Simulation summary

Sc2NiS (space group Cmcm) by G₀W₀@HSE06 with spin-orbit coupling => inversion energy by G0W0 (negative if inverted) 0.17 eV, margin of the class by G0W0 0.17 eV
zinc-blende ZnS by HSE06 => lattice thermal conductivity along a at 300 K by the Boltzmann equation in HSE06 35.36 W/(m K), lattice thermal conductivity along b at 300 K by the Boltzmann equation in HSE06 35.36 W/(m K), lattice thermal conductivity along c at 300 K by the Boltzmann equation in HSE06 35.36 W/(m K), free path beyond which half of the heat is carried at 300 K by the Boltzmann equation in HSE06 305.1 nm, mean lattice thermal conductivity with one isotope of each element at 300 K by the Boltzmann equation in HSE06 39.44 W/(m K), share of the heat-carrying phonons' scattering that is by four-phonon collisions at 300 K by the Boltzmann equation in HSE06 18.0 % [observed: thermal conductivity = 26.6 W/(m K) (sphalerite), thermal conductivity = 27 W/(m K) (cubic, single crystal, undoped)]
LuBiS3 (space group Pnma) by HSE06 => volume 22.7 Å³ per atom
Ti2Mo3 (space group R-3m), spin-orbit: if heavy by r2SCAN with the coupling to phonons => Sommerfeld coefficient γ in r2SCAN, with any correction for spin-orbit coupling 18.62 mJ/(mol K²)
SnV4O12 (space group P-1) by r2SCAN+rVV10 => density 4.28 g/cm³, energy above competing phases 33 meV/atom, cohesive energy 5.75 eV/atom
layered perovskite rubidium lanthanum tantalate by r2SCAN => energy of formation -3.21 eV per atom
Gd2Ni2Cl (space group P63/mmc) by r2SCAN+rVV10 => calculated band gap 0.00 eV
TlMnF4 (space group C2/c) by r2SCAN+U => density 6.14 g/cm³, energy above competing phases -30 meV/atom
LiLuTeS (space group P3m1) by Boltzmann equation in r2SCAN+rVV10 => share of the lattice thermal conductivity that is tunnelling between modes at 300 K by the Boltzmann equation in r2SCAN 0.45 %, ratio of the best direction's lattice thermal conductivity to the worst's at 300 K by the Boltzmann equation in r2SCAN 3.04, lattice thermal conductivity in its worst direction at 300 K by the Boltzmann equation in r2SCAN 4.09 W/(m K), mean width of the phonons, as a share of their frequency, at 300 K by the Boltzmann equation in r2SCAN 1.12 %, mean lattice thermal conductivity in r2SCAN with dispersion forces at 300 K 9.65 W/(m K)
lacunar spinel GaMo4S8 (space group F-43m) by r2SCAN => volume 18.0 Å³ per atom [observed: volume = 17.77 Å³/atom (diffraction)]
wurtzite-derived magnesium germanium nitride by HSE06 => lattice thermal conductivity along a at 300 K by the Boltzmann equation in HSE06 64.18 W/(m K), lattice thermal conductivity along b at 300 K by the Boltzmann equation in HSE06 67.29 W/(m K), lattice thermal conductivity along c at 300 K by the Boltzmann equation in HSE06 69.51 W/(m K), free path beyond which half of the heat is carried at 300 K by the Boltzmann equation in HSE06 292.8 nm, mean lattice thermal conductivity with one isotope of each element at 300 K by the Boltzmann equation in HSE06 73.89 W/(m K), share of the heat-carrying phonons' scattering that is by four-phonon collisions at 300 K by the Boltzmann equation in HSE06 1.8 %
magnesium aluminate (space group Imma) by r2SCAN => energy of formation -3.21 eV per atom [observed: MgAl2O4 (Fd-3m): formation enthalpy = -2299.9 kJ/mol (298 K)]